{"compound": "CoPd3", "space_group": "P4/mmm", "system": "-2% (001) biaxial strain", "method": "SOGGA", "calculated bandgap [eV]": 0.0}
{"compound": "Na2Sb2STe2Se", "space_group": "P1", "method": "AM05", "calculated smallest direct gap [eV]": 0.417}
{"compound": "K2MgSiS4", "space_group": "I-42m", "method": "r2SCAN meta-GGA", "average electron effective mass [m₀]": 0.61}
{"compound": "AuSnSb", "space_group": "P3m1", "method": "r2SCAN meta-GGA", "remark": "without LO-TO splitting", "ω_max(Γ) [cm^-1]": 127}
{"compound": "Ti2WPd", "space_group": "P4/mmm", "method": "EAM (force field)", "G_VRH [GPa]": 60.01, "Young's modulus E in the Hill approximation [GPa]": 162.6, "C11 [GPa]": 247.5, "C12 [GPa]": 156.4, "C13 [GPa]": 171.3, "C33 [GPa]": 199.6}
{"compound": "Cu2Ga2STe3", "space_group": "C2", "method": "DFT (PBEsol)", "reciprocal of the direction-averaged inverse hole effective mass [m₀]": 0.180, "G_VRH [GPa]": 28.54, "Young's modulus E in the Hill approximation [GPa]": 74.32, "Γ-point frequency of the computational cell's topmost phonon branch [cm^-1]": 301.9, "Poisson's ratio (Hill)": 0.302, "isotropic aggregate V_P [km/s]": 4.168}
{"compound": "TiO2-II", "space_group": "Pbcn", "system": "-1.5% biaxial strain in the (001) plane, other dimensions held", "method": "PBEsol+DMFT", "calculated bandgap [eV]": 4.1, "experiment": "TiO2 (Pbcn): optical gap = 3.18 eV (nanostructure, roughly, taken as an indirect gap, at an unstated temperature, by EELS and diffuse reflectance, on a nanocrystalline powder)"}
{"compound": "Nb4N4S3O", "space_group": "P1", "method": "HSE06 hybrid DFT", "volume per atom [Å³/atom]": 14}
{"compound": "WRu2Ni", "space_group": "P4/mmm", "system": "-1% uniaxial strain along [001]", "method": "r2SCAN meta-GGA", "minimum optical phonon frequency ω_min at the Γ point (imaginary modes negative) [cm^-1]": 116.1}
{"compound": "MgCu2SnTe3Se", "space_group": "Cm", "method": "r2SCAN meta-GGA", "lattice parameter along the a axis [angstrom]": 8.658, "unit-cell parameter b [angstrom]": 8.665, "lattice constant c [angstrom]": 7.427, "ρ_calc [g/cc]": 5.348, "mean distance to the closest neighbouring atom [angstrom]": 2.535, "cell angle beta (conventional cell) [degrees]": 125.3}
{"compound": "RhNi2Sn", "space_group": "P4/mmm", "method": "r2SCAN+rVV10", "magnetization M [μ_B/atom]": 0.3}
{"compound": "YPdZn", "space_group": "Cmcm", "method": "r2SCAN meta-GGA", "total EPC strength λ": 0.375, "electron mean free path at 300 K [nm]": 7.847}
{"compound": "PtNiCu6", "space_group": "P4/mmm", "method": "AM05", "density of states within about 0.2 eV of the Fermi energy [states/eV per atom]": 0.526}
{"compound": "PtAg3", "space_group": "Pm-3m", "system": "+2% biaxial strain in the (111) plane", "method": "mBEEF", "density of states within about 0.2 eV of the Fermi energy [states/eV per atom]": 0.285, "ΔE vs. the undeformed cell [meV atom⁻¹]": 7.656, "mean in-plane stress (negative in compression) [GPa]": 3.530}
{"compound": "KAuO2 (potassium aurate(III))", "space_group": "C2/m", "method": "DFT (PBEsol)", "extinction coefficient k at 193 nm": 1.040, "isotropically averaged refractive index n(λ → ∞)": 2.051}
{"compound": "InGaS2", "space_group": "I4/mcm", "method": "DFT-LDA", "volume per atom [Å³/atom]": 22}
{"compound": "Rb2Ga2SiGe", "space_group": "P-6m2", "system": "+2% (0001) biaxial strain", "method": "HSE06 hybrid DFT", "calculated bandgap [eV]": 0.6}
{"compound": "Li4ZrS4", "space_group": "I-42m", "method": "r2SCAN meta-GGA", "calculated bandgap [eV]": 3.3}
{"compound": "FeRu2In", "space_group": "R-3m", "method": "HSE06 hybrid DFT", "density of states within about 0.4 eV of the Fermi energy [states/eV per atom]": 0.568, "highest spin moment of any atom [μB]": 3.625}
{"compound": "InGa5BAs7", "space_group": "R3m", "system": "+1.5% uniaxial strain parallel to [0001]", "method": "HSE06 hybrid DFT", "ΔE vs. the undeformed cell [meV atom⁻¹]": 2.309, "uniaxial tensile stress (negative in compression) [GPa]": 2.230}
{"compound": "Mg3Pb2HgS6", "space_group": "P3m1", "method": "vdW-DF", "reciprocal of the direction-averaged inverse hole effective mass [m₀]": 1.028}
{"compound": "Cs2GeCl2Br2", "space_group": "I4/mmm", "method": "rSCAN", "remark": "doubtful: it includes the strain energy of another functional's geometry", "formation energy per atom [eV per atom]": -1.6}
{"compound": "GaBiSbInO6", "space_group": "R3", "system": "under an applied pressure of 2 GPa", "method": "HSE06 hybrid DFT", "volume per atom [Å³/atom]": 14}
{"compound": "La2Si2O7 (lanthanum pyrosilicate)", "space_group": "C2/m", "system": "same cell size and shape as La2Ti2O7", "method": "r2SCAN meta-GGA", "minimum optical phonon frequency ω_min at the Γ point (imaginary modes negative) [cm^-1]": 54.17, "mean high-frequency relative permittivity": 3.126, "isotropically averaged refractive index n(λ → ∞)": 1.768, "experiment": "unstrained La2Si2O7 (phase not stated): refractive index = 1.762 (at 589 nm, greatest principal value)"}